Calculated properties

Mg3PbSe (R-3m) was studied in r2SCAN+rVV10, where its average volume per atom equals 26 Å3/atom.
H2LaNiPb (P6_3/mmc) was studied in r2SCAN, where its mean screening shift of the Ni 2p3/2 core level equals -0.07 eV.
Within r2SCAN, FMgNZn (R-3m) is found to have a theoretical density of 4.70 g/cm^3, an energy above the convex hull of competing phases of 87 meV atom⁻¹ and a cohesive energy per atom of 3.78 eV atom⁻¹.
β-N3Na was studied in r2SCAN, where its ε_∞ equals 2.27, its minimum optical vibrational frequency equals 124 cm-1, its wavenumber of the highest vibrational mode at the Brillouin zone center with TO–LO splitting equals 2273 cm-1 and its Pekar factor 1/ε_∞ − 1/ε_0 equals 0.222. In experiments on N3Na (R-3m), the electronic permittivity is 2.2.
Within G0W0@r2SCAN, α-P4Ru (P2_1/c) (start: r²SCAN) is found to have a G0W0-corrected r2SCAN minimum direct band gap of 1.41 eV and a lowest direct bandgap relative to the fundamental bandgap (one-shot GW from r2SCAN) of 0.16 eV. In experiments on it, the band gap is 0.38 eV (r, CdP4 type, powder, 300 to 500 K, thermal gap, twice the resistivity activation energy, resistivity vs temperature).
beta-Mg2P2O7 (C2/m) was studied in HSE06, where its computed electronic band gap equals 7.5 eV.
B2F2O3Sn (P3) was studied in r2SCAN+rVV10, where its formation energy from the elements equals -2.5 eV atom⁻¹.
Within r2SCAN+rVV10, NASICON-type AgO12P3Zr2 is found to have an average volume per atom of 14 Å3/atom.
Within a learned potential, Reuss's bound at 300 K, on a structure that the potential relaxed and DFT didn't, Ba4Rh6Sb6Sr (Im-3m) is found to have a Reuss bulk modulus at 300 K from a machine-learning interatomic potential of 74.9 GPa.
Within r2SCAN+rVV10, Ba2O3Pb (Cm) is found to have a theoretical density of 7.30 g/cm^3 and a cohesive energy per atom of 5.00 eV atom⁻¹.
BiCl3 (P6_3/m) was studied in optB86b-vdW, where its average volume per atom equals 25 Å3/atom. When BiCl3 (Pna21) is measured, the volume is 27.58 Å³/atom (diffraction).
Within r2SCAN+rVV10, GeNa2O3 (Ama2) is found to have a net magnetic moment μ of 0.0 μB/atom.
Within at 0 K, r2SCAN, Mg5N3O3Ta (P1) is found to have a largest linear electro-optic coefficient at constant strain of 120.69 pm/V, a largest product of refractive index cubed and clamped Pockels coefficient of 1691.1 pm/V and a max. n³r^S/ε (ε parallel to the field) of 23.59 pm/V.
BaBiCu (P6_3/mmc) was studied in r2SCAN+rVV10, where its theoretical density equals 7.50 g/cm^3, its energy above the convex hull of competing phases equals 62 meV atom⁻¹, its cohesive energy per atom equals 3.64 eV atom⁻¹ and its electronic density of states at the Fermi level N(E_F) equals 0.04 per eV per atom.
AuSiTh (I4_1md) was studied in r2SCAN, where its net magnetic moment μ equals 0.0 μB/atom.
Be3CoZn2 (R-3m) was studied in r2SCAN, where its computed electronic band gap equals 0.0 eV.
Within r2SCAN+D4, CNbO4 (Cmmm) (remark: without LO-TO splitting) is found to have a highest Γ-point phonon frequency of 1713 cm-1.
Within r2SCAN+rVV10, AgBr6CsPd (F-43m) is found to have an average volume per atom of 32 Å3/atom.
BaGe2Ni2 (I4/mmm) was studied in r2SCAN+rVV10, where its average volume per atom equals 20 Å3/atom.
AuInLi2 (F-43m) was studied in linear response in PBEsol, where its electron-phonon coupling parameter λ_el-ph equals 0.44.
anticotunnite Cs2Se was studied in HSE06+D3, where its computed electronic band gap equals 3.0 eV.
Within the Wannier-Mott model (on r2SCAN's masses and permittivity), Cd3SCl4 (R3m) is found to have a Wannier-Mott exciton binding energy of 0.190 eV and a Wannier exciton Bohr radius a_X of 9.7 Å.
Y3Zn11 (Immm) was studied in r2SCAN+rVV10, from the Fermi surface, where its direction-averaged plasma frequency equals 4.17 eV.
Re5RuB2 (Cm) was studied in r2SCAN, where its net magnetic moment μ equals 0.0 μB/atom.